PBE+D3(BJ) predicts that B3 ZnO (under uniaxial strain of -1% in the [001] direction) has a volume of 12.0 Å³/atom. Experiment gives unstrained ZnO (P63mc) a volume of 11.90 Å³/atom (293 K, diffraction). PBE0@PBE gives GeSiC2 (space group R3m) (+2.4% biaxial strain in (0001), no Poisson relaxation) a calculated band gap of 1.93 eV. PBE+U predicts that Zn2STe (space group R3m) (under uniaxial strain of -1% in the [0001] direction) has a mean electron effective mass of 0.14 m_e. DFT-LDA gives PbFCl-type LaSF a calculated smallest direct gap of 1.252 eV. Experimentally, LaSF (P4/nmm) has an optical gap of 3.0 eV (tetragonal, PbFCl type, diffuse reflectance). DFT (PBEsol) predicts that CaC2-type YC2 has a volume of 13.5 Å³/atom. Experimentally, it has a volume of 13.95 Å³/atom (diffraction). DFT-LDA gives moissanite-6H (SiC) (biaxially strained by +1.6% in the (11-20) plane) a calculated smallest direct gap of 2.986 eV. Experimentally, unstrained SiC (3C, F-43m) has a smallest direct gap of 6.0 eV (298 K). DFT (PBEsol) gives rock-salt PbSe (space group Fm-3m) (-1% uniaxial strain along [001]) a density of 8.431 g/cm³, a mean distance to the nearest neighbour of 3.021 Å, a shortest distance from Pb to its first shell of neighbours of 3.021 Å, a longest distance from Pb to its first shell of neighbours of 3.054 Å and a mean transverse strain of 0.078 %. Experimentally, unstrained PbSe (Fm-3m) has a density of 8.1 g/cm³ (300 K). DFT-LDA gives Cd (space group Fm-3m) a calculated band gap of 0.00 eV. When Cd (P63/mmc) is measured, the band gap is 0 eV (a metal, no gap).